First-principles data

* Au1 Na3 Te2 (I4132, no. 214), +2.4% uniaxial strain along [111]: MACE-MPA-0 (machine-learned potential) atomic volume 31.4 A^3/atom
* Al6 As7 In2 P1 (P3m1, no. 156): DFT-PBEsol atomic volume 23.8 A^3/atom
* Ca2 Ir1 Ni3 P4 (P-4m2, no. 115): DFT-PBEsol atomic volume 14.4 A^3/atom
* Nb5B6 (Cmmm), +1% uniaxial strain along [010]: CHGNet 0.3.0 (machine-learned potential) atomic volume 11.0 A^3/atom
* CaBi2HfO6 (P-6m2): SevenNet-l3i5 (machine-learned potential) atomic volume 16.1 A^3/atom
* Cd1 Pb4 Te5 (I4/mmm, no. 139), +1% biaxial strain in the (001) plane: DFT-PBEsol atomic volume 32.8 A^3/atom
* Ba2 Br1 Ga1 O3 (P4/nmm, no. 129), at 3 GPa: PET-OMAD-S (machine-learned potential) atomic volume 17.4 A^3/atom
* AgTiPt6 (P4/mmm): DFT-PBEsol atomic volume 15.0 A^3/atom
* Li7Ag2 (P-31m): MACE-MPA-0 (machine-learned potential) atomic volume 17.8 A^3/atom
* RhNi3Al4 (P4/mmm): rVV10 atomic volume 12.7 A^3/atom
* Sn4SO7 (R3): SG4 atomic volume 12.1 A^3/atom
* Fe6ZnSi (P-6m2): DFT-PBEsol atomic volume 11.1 A^3/atom
* corundum-type indium(III) sulfide, +0.5% uniaxial strain along [11-20]: DFT-HSE06 atomic volume 22.1 A^3/atom; vs measured: unstrained In2S3 (R-3c): volume 21.83 Å³/atom (diffraction)
* Sr2Sc2O5 (P4/mmm): vdW-DF2 atomic volume 15.4 A^3/atom
* Hf2InC MAX phase (P63/mmc): PET-OMat-S (machine-learned potential) atomic volume 17.8 A^3/atom
* S6 Sn1 Ta1 Ti1 (P3m1, no. 156), -0.5% uniaxial strain along [11-20]: r²SCAN+D3(BJ) atomic volume 20.4 A^3/atom